WC run on cotunnite (Cl2Pb), (010) face, film 4.5 angstroms in thickness finished: ionization energy = 7.27 eV
r2SCAN run on LiCoF4 (space group P21/c), (010) surface, 7.2 Å film (remark: not the ground state) finished: highest spin magnetic moment among all atomic sites = 2.929 Bohr magnetons
PBE run on AgBr2Cu (space group R3m), point defect Mn_Ag, 1 out of 7 (remark: doubtful: the moment doesn't fit the electron count, so bands are partly filled on this k-mesh) finished: theoretical largest spacing between adjacent energy levels near the Fermi level = 0.317 eV, theoretical electronic gap between occupied and empty levels = 0.000 eV
LAK run on Li6S3Sb2Se3 (space group P1) (remark: doubtful: it includes the strain energy of another functional's geometry) finished: E_mix (ref. Li3SbS3 and Li3SbSe3, both R-3) = 6.156 meV per atom
PBE run on orthorhombic N2SiZn (100) surface, film 13.1 angstroms in thickness (remark: doubtful: it includes the strain energy of another functional's geometry) finished: surface energy γ = 1.91 J m⁻²
PET-OMAD-S (machine-learned potential) run on CHfN2Zr2 (space group Imm2) finished: volume per atom = 12.0 Å³/atom
vdW-DF-C09 run on InAlSbAs (space group P3m1), (11-20) surface, 19.7 Å film finished: theoretical direct band gap = 0.404 eV
r2SCAN+D3(BJ) run on CaSiGe (space group R3m) finished: density of states within about 0.2 eV of the Fermi energy = 0.185 states/eV per atom, average electron speed at the Fermi level = 4.144 10⁵ m/s
HSE06 run on YScSi2O7 (space group C2) finished: theoretical bandgap energy = 6.63 eV
PBE run on AuPt3 (001) surface (space group C2/c), film 9.1 angstroms in thickness (remark: doubtful) finished: density of states within about 0.2 eV of the Fermi energy = 1.270 states/eV per atom
rev-vdW-DF2 run on HfTe4V (space group P2/m), 2D sheet, 1L nanosheet finished: density of states within about 0.2 eV of the Fermi energy = 0.547 states/eV per atom, spin polarisation in the vicinity of the Fermi level = 62.47 %, highest spin magnetic moment among all atomic sites = 1.455 Bohr magnetons
PET-OMAD-S (machine-learned potential) run on hexagonal LiO (11-20) surface, film 7.9 angstroms in thickness finished: surface energy γ = 0.99 J m⁻²
PBEsol run on AsCa2Cl (space group P3m1), ε_biaxial = +1.5%, strain plane (0001) in the ordered-cell basis finished: theoretical largest spacing between adjacent energy levels near the Fermi level = 1.736 eV, theoretical electronic gap between occupied and empty levels = 1.736 eV
r2SCAN run on LiNbO3-type O3SnZn, point defect Al_Sn, 1 out of 8 finished: a-axis lattice constant = 5.235 Å, c-axis lattice parameter = 13.97 Å, mean dopant–neighbour distance over the 6 closest atoms = 1.958 Å, ΔV_atom/V_atom = -2.179 %
PBE run on NbP2V (010) surface (space group Imm2), film 9.9 angstroms in thickness finished: mean nearest-neighbour distance = 2.416 Å, film thickness (nucleus to nucleus) = 8.274 Å, minimum distance between any two atoms = 2.351 Å
PBE run on HfTe8W (110) surface (space group P422), film 9.3 angstroms in thickness finished: vacuum work function = 3.98 eV
PBEsol run on InNiPdSb, (100) surface slab, around 7 Å in thickness, indices relative to the ordered structure's axes, outermost In exchanged for Ga finished: mean nearest-neighbour distance = 2.484 Å, thickness d from the bottommost to the topmost atom = 5.753 Å, distance from a substituent to the closest unsubstituted atom of the slab = 2.461 Å
PBEsol run on 3R-CuO2Sc, neutral point defect V_Cu, supercell size: 28 atoms finished: average outward breathing displacement of the defect's nearest neighbours = 0.031 Å, max. displacement of host atoms = 0.145 Å
AM05 run on Sc2InN3 (space group P-3m1), Cd substituting for In, 1 in 8 (remark: doubtful: it includes the strain energy of another functional's geometry) finished: ΔE_sub = 1.60 eV
PBE run on hcp Mg (space group P63/mmc) finished: theoretical bandgap energy = 0.00 eV [lab value: band gap = 0 eV (a metal, no gap)]
PBEsol run on C5NbTa4, (100) surface slab, ~9 Å thick ({211} of the parent cubic lattice), outermost Ta replaced by Ti finished: vacuum work function = 3.71 eV
PBEsol run on GaHgO4Sc (space group R3m) finished: volume per atom = 12.5 Å³/atom
LAK run on CaN2 (space group I4/mmm), C substituting for N, 1 in 16 finished: density of states within about 0.4 eV of the Fermi energy = 0.440 states/eV per atom
revTPSS run on monoclinic C2Ca-II (010) surface, film 8.2 angstroms in thickness (remark: doubtful: it includes the strain energy of another functional's geometry) finished: surface energy γ = 0.89 J m⁻²